When α-bismuth triborate (C2) is calculated with HSE06 with spin-orbit coupling, the theoretical band gap is 4.94 eV. Experiment gives it a band gap of 4.55 eV (single crystal). We ran HSE06 on monoclinic Cu2GeTe2Se (Cc) and found that its theoretical band gap is 0.22 eV. When ErHg (Pm-3m) is calculated with PBE (remark: 4f levels left out), the theoretical band gap is 0.00 eV. When Mg(OH)Cl (P21/m) is calculated with vdW-DF3-opt2, the theoretical band gap is 4.81 eV. When CaC2 (Pa-3) is calculated with HSE06, the theoretical band gap is 4.58 eV. When cubic TlTaBr6 (F-43m) is calculated with HSE06, the theoretical band gap is 2.62 eV. When enargite-type copper selenophosphate is calculated with PBE, the theoretical band gap is 0.00 eV. As measured, it has a band gap of 1.35 eV (optical band gap). When La2GeI2 (P-4m2) is calculated with HSE06, the theoretical band gap is 0.00 eV. We ran r2SCAN on cubic Mn2RuOs (Fm-3m) and found that its theoretical band gap is 0.00 eV. When triclinic ordered CI6.5Cl2.5 (P1) is calculated with HSE06, the theoretical band gap is 1.89 eV. We ran HSE06+D3 on orthorhombic lanthanum titanium oxynitride (P2_12_12_1) and found that its theoretical band gap is 2.65 eV. We ran r2SCAN on RbLiCaTe2 (I-4m2) and found that its theoretical band gap is 2.77 eV.